DFT results

DFT-PBE gives the point defect Ba$_{La}$ in A-La$_{2}$O$_{3}$ (substitution level 1/12) a lattice constant a of 3.969 Å, a lattice constant c of 6.217 Å, a mean distance from the doped site to its 7 nearest neighbours of 2.752 Å and a change in volume per atom of 2.190 %.

DFT-PBE gives monoclinic ordered Sb$_{2}$Se$_{1.5}$Te$_{1.5}$ (C2/m, #12) (remark: doubtful: the gap is so narrow that the bands may be inverted) a mean electron effective mass of 0.11 electron masses.

r2SCAN+D3(BJ) predicts that the point defect Sb$_{Ge}$ (site 1 of 2) in tetragonal Ge2 Nb1 O8 Sc1 (I$\bar{4}$, #82) (substitution level 1/4) (remark: doubtful: the moment doesn't fit the electron count, so bands are partly filled on this k-mesh) has a net spin moment of the cell of 0.894 μB and a largest spin moment on one atom of 0.119 μB.

DFT-PBEsol gives orthorhombic N2 O1 Si2 (Cmc2$_{1}$, #36) a theoretical band gap of 4.82 eV.

DFT-PBEsol gives trigonal ordered Si$_{0.5}$Ge$_{0.5}$C (P31m, #157) a highest zone-centre vibration of the computed cell of 906.3 cm⁻¹ and an energy of mixing from GeC and SiC in the P-6m2 structure of -6.683 meV/atom.

optB88-vdW predicts that Cd substituting for Al in CoCuAl2 (P4/mmm) (1 in 16) has a density of states within about 0.4 eV of the Fermi level of 0.453 states/eV per atom, a net spin moment of the cell of 0.019 μB and a largest spin moment on one atom of 0.003 μB.

PBEsol+D3 predicts that monoclinic Cd1 Hg2 Se6 Zn3 (010) (Cm, #8) (12.7 Å thick) has an ionization potential of 5.61 eV.

DFT-PBE gives IrCo2Al (Immm) a net magnetic moment of 0.86 μB per atom.

HSE06@PBE predicts that hexagonal Al1 B1 N2 (P$\bar{6}$m2, #187) has a theoretical band gap of 4.30 eV.

MACE-MPA-0 (machine-learned potential) predicts that the (010) surface of alpha-V2O5 (Pmmn) (17.5 Å film) has a surface energy of 0.58 J/m².

In experiments on Ni0.5Pt0.5 (alloy, Fm-3m), the ordered moment is 0.28 μB (for Ni, magnetic diffuse neutron scattering). DFT-PBE predicts that rhombohedral Ni1 Pt1 (R$\bar{3}$m, #166) has a density of states within about 0.2 eV of the Fermi level of 1.460 states/eV per atom, a mean Fermi velocity of 3.280 10⁵ m/s, a spin polarisation near the Fermi level of -67.42 % and a largest spin moment on one atom of 0.806 μB.

DFT-PBE gives rhombohedral Al2 As1 Ga2 Sb3 (R3m, #160) an elastic constant C44 of 27.49 GPa, a highest zone-centre vibration of the computed cell of 320.9 cm⁻¹, a Poisson's ratio (Hill average) of 0.246, a Vickers hardness (empirical estimate) of 4.624 GPa, a longitudinal speed of sound in a polycrystal of 4.440 km/s and a transverse speed of sound in a polycrystal of 2.575 km/s.

DFT-r2SCAN predicts that orthorhombic Al2 As2 In2 P1 Sb1 (Amm2, #38) has a highest zone-centre vibration of the computed cell of 358.6 cm⁻¹ and an energy of mixing from In2Al2P3Sb and In2Al2As3Sb in the Amm2 structure of 6.373 meV/atom.

PW91 gives rhombohedral Cd1 Hg1 S1 Te1 (11$\bar{2}$0) (R3m, #160) (8.7 Å thick) an ionization potential of 5.32 eV.

DFT-PBEsol predicts that the point defect Nb$_{Zr}$ in tetragonal Ba1 O6 Sr1 Zr2 (I$\bar{4}$2m, #121) (substitution level 1/8) (remark: doubtful: the moment doesn't fit the electron count, so bands are partly filled on this k-mesh) has a net spin moment of the cell of 0.555 μB and a largest spin moment on one atom of 0.147 μB.

PBE+D4 predicts that orthorhombic Ba1 Cl2 F2 Sr1 (110) (Imma, #74) (8.6 Å thick) has an ionization potential of 6.50 eV.

Experimentally, Sb2 Te3 (rhombohedral layered tetradymite type, R-3m) has a highest zone-centre phonon of 165.3 cm⁻¹ (single crystal, 300 K, Raman spectroscopy). PBE+D3(BJ) predicts that orthorhombic Sb2 Te3 (Pnma, #62) (remark: without LO-TO splitting) has a highest zone-center phonon frequency of 166 cm⁻¹.

DFT (LDA) gives tetragonal Br4 Cd3 F2 (100) (I4/mmm, #139) (11.9 Å thick) an ionization potential of 6.90 eV.

PW91 predicts that an atomically thin sheet of Ge6 S1 Te5 has an energy of mixing from GeTe and GeS as such sheets of 10.83 meV/atom.

PW91 gives the point defect Hf$_{Ti}$ (next to 6 N) in trigonal C1 N2 Ti3 (P$\bar{3}$m1, #164) (substitution level 1/12) a density of states within about 0.4 eV of the Fermi level of 0.371 states/eV per atom.

As measured, GaN (F-43m) has a = 4.52 Å (3C, 298 K) and a density of 6.095 g/cm³ (zincblende). DFT-PBE predicts that zinc-blende GaN (F-43m) has a lattice constant a of 4.549 Å, a density of 5.907 g/cm³, a mean distance to the nearest neighbour of 1.970 Å and a mean distance from N to its 4 nearest neighbours of 1.970 Å.

In the lab, LiTaO3 (R3c) shows a volume of 10.57 Å³/atom (293 K, diffraction). DFT-PBEsol predicts that ferroelectric LiTaO3 (R3c) has a volume of 10.6 Å³ per atom.

DFT-PBEsol predicts that cubic Ge1 Mn1 (001) (P2$_{1}$3, #198) (9.5 Å thick) has a density of states within about 0.2 eV of the Fermi level of 0.686 states/eV per atom, a spin polarisation near the Fermi level of -19.06 % and a largest spin moment on one atom of 3.122 μB.

DFT-PBEsol predicts that monoclinic C2 Ni6 S2 Sc1 (Pm, #6) has a volume of 12.7 Å³ per atom.

HSEsol predicts that monoclinic As2 B1 In2 Sb1 (Cm, #8) has a theoretical widest gap near the Fermi level of 0.869 eV and a theoretical gap between filled and empty levels of 0.869 eV.

In experiments on C1 Zr1 (Fm-3m), the volume is 12.98 Å³/atom (298 K, diffraction). MACE-MPA-0 (machine-learned potential) predicts that hexagonal C1 Zr1 (P6$_{3}$/mmc, #194) has a volume of 13.0 Å³ per atom.

In experiments on Zr (phase not stated), the band gap is 0 eV (a metal, no gap). LAK gives orthorhombic Zr (Cmcm, #63) a theoretical band gap of 0.00 eV.

DFT-r2SCAN gives an atomically thin sheet of trigonal Fe1 I2 (P$\bar{3}$m1, #164) (layer count 1) (remark: not the ground state) a density of states within about 0.2 eV of the Fermi level of 0.890 states/eV per atom, a spin polarisation near the Fermi level of -100 % and a largest spin moment on one atom of 3.505 μB.

rVV10 predicts that the point defect Ga$_{Ge}$ (site 4 of 8) in monoclinic Ge4 Si3 (Cm, #8) (substitution level 1/24) (remark: doubtful: it includes the strain energy of another functional's geometry) has a substitution energy of 0.26 eV.

DFT-PBE gives the point defect v$_{Al}$[0] in YAlO$_{3}$ perovskite (40-site supercell) a theoretical widest gap near the Fermi level of 5.595 eV and a theoretical gap between filled and empty levels of 0.000 eV.

PBE+D3(BJ) predicts that hexagonal Mo1 Nb1 Se4 (P$\bar{6}$m2, #187) has a lattice constant a of 3.349 Å and a lattice constant c of 12.59 Å.

Experiment gives In2O3 (Ia-3) an electron affinity of 4.5 eV. PBE+D3(BJ) gives corundum-type In$_{2}$O$_{3}$ (0001) (R$\bar{3}$c, #167) (7.4 Å thick) an electron affinity of 5.16 eV.